[SevenNet-l3i5 (machine-learned potential)] Au2Ni4In2BC (I4/mmm): volume per atom = 14.0 Å3/atom
[r²SCAN+SOC] Ba2SrLa3Ca6 (#107): volume per atom = 46.0 Å3/atom
[MACE-MPA-0 (machine-learned potential)] A15 V3As: volume per atom = 13.0 Å3/atom
[PBEsol] Cu3AgCl4 (#121): volume per atom = 20.0 Å3/atom
[PBEsol] MgCo2In (#225): volume per atom = 13.8 Å3/atom
[PBEsol] YNi2Al (#194): volume per atom = 16.1 Å3/atom
[PBEsol] Ti3Pt3GeSi2 (Imm2): volume per atom = 16.8 Å3/atom
[r²SCAN-L] HfMoSi2C4 (#156): volume per atom = 12.3 Å3/atom
[PBEsol] Zr2BiAsSe2 (#8): volume per atom = 21.8 Å3/atom
[PBEsol] CoCN2 (R-3m): volume per atom = 8.6 Å3/atom; vs measured: CoCN2 (P63/mmc): volume = 10.49 Å³/atom (293 K, diffraction)
[PET-OMAD-S (machine-learned potential)] AlLa2Y (#123) (remark: doubtful: it relaxed to a cell whose proportions differ from the given one's by over 8%): volume per atom = 28.8 Å3/atom
[r2SCAN] niobium arsenide (#109): volume per atom = 17.6 Å3/atom; vs measured: volume = 17.39 Å³/atom (diffraction)
[MACE-MPA-0 (machine-learned potential)] Sc2In3N5 (#44): volume per atom = 15.6 Å3/atom
[PBEsol] SrCa3Li2 (#99): volume per atom = 35.9 Å3/atom
[r2SCAN] TiTa2 (#139): volume per atom = 17.7 Å3/atom
[r2SCAN] Cd4Hg2STe5 (#156), -2% biaxial strain in the (0001) plane: volume per atom = 32.9 Å3/atom